## Sn2PI (space group Pmc2_1), under biaxial strain of -0.75% in the (100) plane
DFT-LDA results
remark: doubtful: it includes the strain energy of another functional's geometry
elastic strain energy: -1.672 meV per atom

## MgZn (space group P6_3/mmc), uniaxial strain ε = +2.4% along [0001]
GGA-PBE results
volume per atom: 18.4 Å³/atom

## Pt5Ga3 (space group Cmmm), external pressure of 5 GPa
PET-MAD-S 1.6 (machine-learned potential) results
volume per atom: 14.5 Å³/atom
measured: Pt5Ga3 (Cmmm) at ambient pressure: volume = 14.74 Å³/atom (diffraction)

## SnGeBi4Te8, two-dimensional crystal, in-plane εxx = εyy = +1.2%
HSE06@PBE results
conduction band minimum below the vacuum level: 4.30 eV

## Y2Sc3N5 (space group C2/m), -1.5% biaxial strain in the (001) plane
GGA-PBEsol results
longest Y bond length in the first coordination shell: 2.401 Å
out-of-plane strain ε⊥ for the (001) orientation: 0.799 %

## RbCa2AsSe (space group I-4m2)
PET-OMAD-S+D3(BJ) (machine-learned potential) results
remark: without LO-TO splitting
ω_max(Γ): 258 cm-1

## ZnCdSn2O6 (space group R3), +1.2% uniaxial strain along [0001]
PET-MAD-S 1.6+D3(BJ) (machine-learned potential) results
elastic strain energy: 0.843 meV per atom
longitudinal stress in uniaxial tension (+) or compression (−): 1.834 GPa

## Ta2TiVC4 (space group P2/m)
PET-OMAD-S (machine-learned potential) results
G_VRH: 166.2 GPa
Hill-averaged Young's modulus: 416.7 GPa

## Sn4PbGe3 (space group Pm), +0.75% shear, axes [010] and [001]
MACE-MPA-0 (machine-learned potential) results
elastic strain energy: 0.047 meV per atom
shearing stress: 0.065 GPa

## NaLiTaNbO6 (space group R3)
GGA-PBE results
remark: doubtful
harmonic mean of the directional hole effective masses: 2.393 m0

## CoMoGe2 (space group P2_1)
GGA-PBEsol results
smallest first-neighbour distance of cobalt: 2.353 Å
longest Co bond length in the first coordination shell: 3.040 Å

## MgY2Ge2 (space group P4/mbm), under biaxial strain of -1.5% in the (100) plane
SevenNet-0 (machine-learned potential) results
elastic strain energy: 3.072 meV per atom
mean in-plane stress σ∥ (positive = tensile): -1.454 GPa

## LiAg3Pd2H4 (space group Amm2), uniaxial strain ε = +1% along [100]
rev-vdW-DF2 results
density of states within about 0.2 eV of the Fermi energy: 0.128 states/eV per atom

## SnSi3 (space group R3m), [11-20] axis strained by +1.5%, remaining dimensions unchanged
AM05 results
remark: doubtful: the gap is so narrow that the bands may be crossed or inverted
calculated direct gap Eg,dir: 0.208 eV

## Al12As9SbP2 (space group Pm), +2.4% biaxial strain in the (010) plane
CHGNet 0.3.0 (machine-learned potential) results
elastic strain energy: 4.525 meV per atom
mean in-plane stress σ∥ (positive = tensile): 1.453 GPa

## Zr2HfSnTe8, two-dimensional crystal
GGA-PBE results
work function: 5.20 eV

## spinel CoNi2S4 (space group Fd-3m), under biaxial strain of +1.2% in the (001) plane
GGA-PBEsol results
ρ: 5.054 g/cc
mean distance to the closest neighbouring atom: 2.152 Å
smallest first-neighbour distance of cobalt: 2.112 Å
longest Co bond length in the first coordination shell: 2.112 Å
out-of-plane strain ε⊥ for the (001) orientation: -0.930 %

## O3-type NaCrS2
DFT-LDA results
net spin moment: 0.75 μB per atom

## IrPdNi2Si2Ge2 (space group Pm)
PET-OMat-S (machine-learned potential) results
compression modulus: 151 GPa

## RuTiS4 (space group Cmmm), external pressure of 10 GPa
PET-OMat-S (machine-learned potential) results
volume per atom: 17.2 Å³/atom

## CoAgCu2 (space group R3m)
EAM (force field) results
G_VRH: 32.75 GPa
Hill-averaged Young's modulus: 90.53 GPa
single-crystal elastic constant C11: 182.7 GPa
single-crystal elastic constant C12: 101.3 GPa
single-crystal elastic constant C13: 92.07 GPa
single-crystal elastic constant C33: 218.4 GPa

## Cs2RbInF6 (space group Fm-3m), uniaxial strain ε = -3% along [111]
GGA-PBEsol results
lattice parameter along the a axis: 9.421 Å
ρ: 4.614 g/cc
mean distance to the closest neighbouring atom: 2.362 Å
smallest first-neighbour distance of rubidium: 2.630 Å
longest Rb bond length in the first coordination shell: 2.630 Å
mean ε_trans: 1.251 %

## B1-MoN (space group Fm-3m)
GGA-PBE results
ρ: 8.946 g/cc
mean distance to the closest neighbouring atom: 2.169 Å
lattice parameter along the a axis: 4.338 Å
Mo-site bond length averaged over the 6 nearest neighbours: 2.169 Å
measured: MoN (B1, Fm-3m): a = 4.25 Å (film, approximate, from (200) spacing, ion beam deposited); MoN (hexagonal): density = 9.18 g/cm³ (theoretical (full) density)

## SnGe3 (space group P-6m2), -1% biaxial strain in the (0001) plane
r²SCAN results
elastic strain energy: 2.676 meV per atom
mean in-plane stress σ∥ (positive = tensile): -1.508 GPa

## WCoNi2 (space group F-43m)
EAM (force field) results
minimum optical phonon frequency ω_min at the Γ point (imaginary modes negative): 186.5 cm-1

## CsZnCoF6 (space group Imma)
PBE+U results
E_form: -2.60 eV/atom

## Te (space group P3121)
GGA-PBEsol results
remark: doubtful
single-crystal elastic constant C44: 45.49 GPa
polycrystalline Poisson's ratio ν (Hill average): 0.236
polycrystalline longitudinal sound velocity: 3.202 km/s
isotropic aggregate VS: 1.883 km/s
Debye temperature from elastic constants: 195.6 K
measured: C44 = 31.2 GPa (trigonal, single crystal, constant electric field), Poisson's ratio = 0.33 (hexagonal), longitudinal speed of sound = 2610 m/s, transverse speed of sound = 1.41 km/s (polycrystal, 98% dense, ultrasonic pulse-echo), Debye temperature = 153 K (low-temperature value)

## Cu4InBi (space group P-6m2), external pressure of 8 GPa
r²SCAN results
volumetric strain: -7.567 %

## Hf3CN (space group R3m)
GGA-PBEsol results
volume per atom: 14.0 Å³/atom

## VReS2Te2 (space group P-6m2)
rev-vdW-DF2 results
E_form: -0.30 eV/atom

## InNbO4 (space group Pban)
MACE-MPA-0+D3(BJ) (machine-learned potential) results
E_form: -2.30 eV/atom

## GaAl2Sb3 (space group P3m1), uniaxial strain ε = +2.4% along [0001]
GGA-PBE results
mean ε_trans: -0.432 %